Simulation summary

1. C4Br4S3 (P-1): rVV10 (remark: doubtful) conduction-band effective mass 1.42 m0
2. SbICl6 (P-421m): rev-vdW-DF2 (remark: doubtful) conduction-band effective mass 7.50 m0
3. VRh (Pmma): PET-OMat-S (machine-learned potential) volume 13.8 Å3/atom [lab value: VRh (P4/mmm): volume 13.58 Å³/atom (diffraction)]
4. Ba2Ni3O5 (Immm), on the lattice of Ba2Cu3O5: r²SCAN DOS near E_F (about ±0.2 eV) 0.284 states/eV per atom, electron spin polarization in an energy window around E_F -7.31 %
5. monoclinic C₆H₈O₅ (P2/c, monoclinic): HSE06+D3 lattice parameter a 13.27 Å, b-axis lattice constant 3.643 Å, cell length c 16.57 Å, volumetric mass density 1.696 g/cm³, average nearest-neighbor distance 1.086 Å, β angle of the conventional unit cell 128.5 ° [lab value: a = 13.487 Å (single crystal, 203 K, single-crystal X-ray diffraction, on the paper's own axes)]
6. rhombohedral InAsS₂ (R3̄m, rhombohedral): AM05 volume 23.0 Å3/atom
7. h-BN-type ZnO: r²SCAN volume 11.4 Å3/atom [lab value: ZnO (P63mc): volume 11.90 Å³/atom (298 K, diffraction)]
8. chalcopyrite ZnSiAs₂, (110) plane strained biaxially by -3.6%, remaining dimensions unchanged: HSE06 average nearest-neighbor distance 2.325 Å, shortest Zn nearest-neighbour distance 2.390 Å, maximum first-shell Zn–neighbour separation r_max 2.413 Å